Simulation summary

Formula  Space group  System  Method  Remark  Result  measured
IrTe6Br3  R-3c  -  GLLB-SC  -  harmonic mean of the directional hole effective masses 0.653 m₀  -
Ba₆In₃MgZn₂  Immm, no. 71  -  PET-OMat-S (machine-learned potential)  -  lowest optical phonon frequency at Γ (imaginary shown as negative) 26.27 1/cm  -
AgSnGaF6  P3  -  hybrid DFT (HSE06)  -  calculated minimum direct band gap 5.266 eV  -
RhIn2  Pnma  -  WC  doubtful: it includes the strain energy of another functional's geometry  energy per atom referenced to the Fm3̄m structure -31.15 meV/atom  -
AgAsLiMnTe₄  I4̄, no. 82  -  LAK  doubtful: it includes the strain energy of another functional's geometry  formation energy -0.34 eV per atom  -
AuCuK₂Se₂  C2/m, no. 12  -1.5% biaxial strain in the (010) plane  DFT-PBEsol  -  volume per atom 30.2 Å3/atom  -
BAlSb2  Cm  -  DFT-PBEsol  -  electronic DOS in a window of about ±0.2 eV centered on the Fermi energy 0.320 states/eV per atom; Fermi velocity averaged over the Fermi surface 8.102 10⁵ m/s  -
C₁₀H₃₄N₄Rb₂O₂₂P₄  P1̄, no. 2  -  r²SCAN+D3(BJ)  doubtful  electron effective mass 6.63 m₀  -
AgZn₅  Cmmm, no. 65  -0.75% uniaxial strain along [010]  MACE-MPA-0 (machine-learned potential)  -  volume per atom 15.2 Å3/atom  -
Nb₂PtS₄Se₂  C2/m, no. 12  +2.4% biaxial strain in the (010) plane  r²SCAN+SOC  -  electronic DOS in a window of about ±0.2 eV centered on the Fermi energy 0.175 states/eV per atom  -
Al₃NiPtRh  P4mm, no. 99  -  HISS+SOC  -  calculated E_gap 0.00 eV  -
Al₃Cu₃MoNb  Pmm2, no. 25  +1.2% uniaxial strain along [001]  DFT-PBEsol  -  electronic DOS in a window of about ±0.2 eV centered on the Fermi energy 0.572 states/eV per atom  -
CoFe3N4  Pmm2  -  DFT-PBEsol  -  electronic DOS in a window of about ±0.4 eV centered on the Fermi energy 0.599 states/eV per atom; total energy with respect to the Pc-ordered phase 1.020 meV/atom  -
GaAlSe2  P-6m2  -3% biaxial strain in the (0001) plane, other dimensions held  PBEsol+D3(BJ)  -  electron effective mass 0.54 m₀  -
CuMoSe₄  P1̄, no. 2  P-1 order with 0% unlike pairs  DFT (LDA)  -  electronic DOS in a window of about ±0.4 eV centered on the Fermi energy 0.536 states/eV per atom  -
Al₃Cu₂HfNiSc₂  Amm2, no. 38  +3.6% biaxial strain in the (001) plane  DFT (r2SCAN)  -  volume per atom 16.8 Å3/atom  -
O₃Pb₂Zn  P3̄m1, no. 164  -  DFT-PBEsol  -  lowest optical phonon frequency at Γ (imaginary shown as negative) -115.8 1/cm  -
CNNaO  R3m, no. 160  -  DFT-PBEsol  without LO-TO splitting  ω_max(Γ) 2268 1/cm  -
hydrogen hexacyanocobaltate(III) (CoC₆N₆H₃)  P3̄1m, no. 162  -  hybrid DFT (HSE06)  -  formation energy 0.30 eV per atom  -
rock-salt InAs  Fm-3m  -  PET-OMAD-S (machine-learned potential)  -  B0 69 GPa  bulk modulus 40.6 GPa (rock-salt, high-pressure phase, extrapolated to zero pressure, EDXD)
1T-silicon ditelluride  -  -  BEEF-vdW  -  volume per atom 29.4 Å3/atom  -
C₁₆H₂₈AgN₂O₂  C2/c, no. 15  -  r²SCAN+D3(BJ)  -  mean bond length between the Ag site and its 4 nearest neighbours 2.175 Å  -
D019 Co₃Mo  -  -  PET-OMat-S (machine-learned potential)  -  formation energy -0.07 eV per atom  formation enthalpy -21.2 kJ/mol (298 K, solid-electrolyte emf data)
WRh2Co  Ama2  -  DFT-PBEsol  -  lattice parameter along the a axis 4.250 Å; lattice constant b 9.232 Å; lattice parameter c 5.333 Å; volumetric mass density 14.24 g cm⁻³; avg. NN distance rNN 2.586 Å  -
Co₂NiSc₄Zn  R3̄m, no. 166  -  DFT (r2SCAN)  -  lattice parameter along the a axis 4.476 Å; lattice parameter c 21.98 Å; volumetric mass density 5.510 g cm⁻³; avg. NN distance rNN 2.695 Å  -
Mo₃S₂Se₆V  Pm, no. 6  +1.2% biaxial strain in the (001) plane  vdW-DF-C09  -  electronic DOS in a window of about ±0.4 eV centered on the Fermi energy 0.329 states/eV per atom  -
Nb₆Ta₂Ti  P3̄1m, no. 162  -  DFT (r2SCAN)  -  volume per atom 17.9 Å3/atom  -
C₂P₂VZr₃  P3̄m1, no. 164  -  hybrid DFT (HSE06)  -  volume per atom 14.3 Å3/atom  -
Al₅As₇GaIn  R3m, no. 160  -  DFT-PBEsol  -  formation energy -0.37 eV per atom  -
Sr2AlNbO6  Fm-3m  -  HISS  doubtful  harmonic mean of the directional hole effective masses 1.087 m₀  -
IGZO (InGaZnO₄)  R3m, no. 160  +1.5% biaxial strain in the (10-10) plane  TASK  -  calculated minimum direct band gap 2.580 eV  unstrained InGaZnO4 (R-3m): band gap 3.5 eV (single crystal)
Tl2TeO4  I4/mmm  -  DFT-PBEsol  -  C13 38.07 GPa; C33 50.09 GPa; C44 2.68 GPa; Hill-averaged Poisson ratio 0.348  -